DFT results

At the HSE06 hybrid DFT level, rhombohedral GaIn3P4 (R3m) shows a calculated widest gap near the Fermi level of 1.312 eV and a calculated gap between filled and empty levels of 1.312 eV. In experiments on In0.75Ga0.25P (P63mc), the band gap is 1.6 eV (nanostructure, 10 K, photoluminescence assigned to band-to-band emission).

According to r2SCAN meta-GGA, tetragonal HfCs2Br5I (I4mm) has a bulk modulus of 11 GPa.